Simulation summary

We ran MACE-MPA-0 (machine-learned potential) on tetragonal PdS (space group No. 131) and found that its V/N is 19.3 A^3/atom. When PdS (P42/m) is measured, the volume is 17.07 Å³/atom (diffraction).

When trigonal Mg3Cd3TeS5 (space group No. 157) is calculated with PBE, the V/N is 26.0 A^3/atom.

We ran PBE on monoclinic ordered In0.5Ga0.25Al0.25Sb0.25As0.75 (space group No. 8) and found that its V/N is 28.2 A^3/atom.

We ran PBEsol on tetragonal Cd3F2Br4 (space group No. 139) and found that its V/N is 29.5 A^3/atom.

We ran PBE on orthorhombic ordered In0.6Ga0.4P0.6As0.4 (space group No. 44) and found that its V/N is 25.3 A^3/atom.

We ran PBEsol on monoclinic GeSi2O6 (space group No. 5) and found that its V/N is 13.1 A^3/atom.

We ran PET-OMAD-S (machine-learned potential) on monoclinic ordered Si2.5Ge0.5C2 (space group No. 8) and found that its V/N is 12.4 A^3/atom.

We ran SevenNet-l3i5 (machine-learned potential) on pilsenite (Bi4Te3) and found that its V/N is 35.9 A^3/atom. Experiment gives it a volume of 34.22 Å³/atom (diffraction).

When tetragonal ordered Ba2Hf0.5Zr0.5PbO6 (space group No. 139) is calculated with PW91, the V/N is 15.8 A^3/atom.

We ran EAM (force field) on W4Mo (space group C2/m) and found that its V/N is 15.9 A^3/atom.

We ran PBE on monoclinic Si6GeC5 (space group No. 6) and found that its V/N is 12.4 A^3/atom.

When rhombohedral ScGaO3 (space group No. 161) is calculated with PBEsol, the V/N is 10.6 A^3/atom.

We ran PET-OMat-S (machine-learned potential) on trigonal FeCo2 (space group No. 164) and found that its V/N is 11.2 A^3/atom.

When cubic NaTh3 (space group No. 221) is calculated with PET-OMat-S (machine-learned potential), the V/N is 32.1 A^3/atom.

When fluorite-type SrCl2 (space group No. 225) is calculated with LDA, the V/N is 26.4 A^3/atom. Experimentally, it has a volume of 28.30 Å³/atom (diffraction).

When B2 CoAl (space group No. 221) is calculated with LDA, the V/N is 10.8 A^3/atom.

When rhombohedral ordered Cd0.5Mg0.5O (space group No. 166) is calculated with PBE, the V/N is 11.6 A^3/atom.

When monoclinic In3GaN3As (space group No. 8) is calculated with PBEsol, the V/N is 17.1 A^3/atom.

We ran rigid-ion Morse (force field) on moganite (SiO2) (space group C2/c) (remark: doubtful) and found that its V/N is 12.1 A^3/atom. As measured, SiO2 (C2/c) has a volume of 12.67 Å³/atom (298 K, diffraction).

We ran rev-vdW-DF2 on monoclinic HfSSe (space group No. 8) and found that its V/N is 23.5 A^3/atom.

When Ga3As2Sb (space group P3m1) is calculated with MACE-MPA-0 (machine-learned potential), the V/N is 25.7 A^3/atom.

When InGaPSb (space group Pmm2) is calculated with PBE+D3(BJ), the V/N is 27.3 A^3/atom.

We ran SevenNet-l3i5 (machine-learned potential) on Pt and found that its V/N is 15.7 A^3/atom. In the lab, Pt (Fm-3m) shows a volume of 15.09 Å³/atom (diffraction).

When Si is calculated with SCAN, the V/N is 20.0 A^3/atom. In the lab, Si (Fd-3m) shows a volume of 20.02 Å³/atom (298 K, diffraction).

When PdPb2 (space group I4/mcm) is calculated with PBE, the V/N is 24.3 A^3/atom. Measurements on it find a volume of 22.95 Å³/atom (diffraction).

When cubic GaB3Sb4 (space group No. 215) is calculated with MACE-MPA-0 (machine-learned potential), the V/N is 20.8 A^3/atom.

We ran PBEsol on tetragonal ordered Mg0.5Cd0.5Te (space group No. 122) and found that its V/N is 33.8 A^3/atom.

We ran PBE on monoclinic ordered Mg0.75Cd0.125Hg0.125F2 (space group No. 12) (remark: doubtful: the cell isn't fully relaxed) and found that its V/N is 12.9 A^3/atom.

We ran MACE-MPA-0 (machine-learned potential) on rhombohedral ordered AlP0.5As0.5 (space group No. 166) and found that its V/N is 17.2 A^3/atom.

We ran optB88-vdW on monoclinic PbGeCl4 (space group No. 12) and found that its V/N is 26.7 A^3/atom.

We ran LDA on cubic MoRu (space group No. 221) (remark: doubtful) and found that its V/N is 14.4 A^3/atom.

We ran PET-MAD-S 1.6 (machine-learned potential) on trigonal InGaNAs (space group No. 156) and found that its V/N is 19.0 A^3/atom.